Simulation summary

With r2SCAN meta-GGA, we obtain for potassium hexafluorobismuthate (space group R-3) a volume of 15 Å3/atom. In the lab, KBiF6 (P-4c2) shows a volume of 17.33 Å³/atom (diffraction).
Calculations on NaLi2CrO4 (space group I-42m) (at 2.5 GPa) with GGA-PBEsol yield a density of electronic states g(E) within roughly 0.2 eV on either side of the Fermi level of 0.508 states/eV per atom, a spin polarization near the Fermi level of 100 % and a max. atomic spin moment m_s of 0.905 Bohr magnetons.